r²SCAN run on moganite (SiO2) [C2/c, no. 15] finished: volume = 12.7 Å³/atom; vs experimental value: volume = 12.67 Å³/atom (298 K, diffraction)
r2SCAN+rVV10, an upper bound run on Sn2In3Cd6Cu3S14 [P1, no. 1] finished: potential well depth ΔE of the polar state = 6.7 meV/atom, polarisation switching energy barrier Eb = 77.2 meV/atom
r²SCAN run on Sm2O3 [C2/m] finished: G = 60 GPa, elastic modulus (E) = 158 GPa; vs experimental value: shear modulus = 54.8 GPa (polycrystal, room-temperature moduli extrapolated linearly to zero porosity), Young's modulus = 150 GPa (polycrystal, fit of published measurements to zero porosity and 0 degC)
r2SCAN+U run on NiLiO2 [C2/m, no. 12], temperature: 300 finished: Γ_4ph/Γ_total of heat-carrying phonons at 300 K (r2SCAN+U, BTE) = 11.0 %, thermal-conductivity-weighted median phonon mean free path Λ50 at 300 K (Boltzmann transport, r2SCAN with Hubbard U) = 13.6 nm, Δκ_lat/κ_lat on full isotopic enrichment of every element (r2SCAN+U, 300 K) = 2.9 %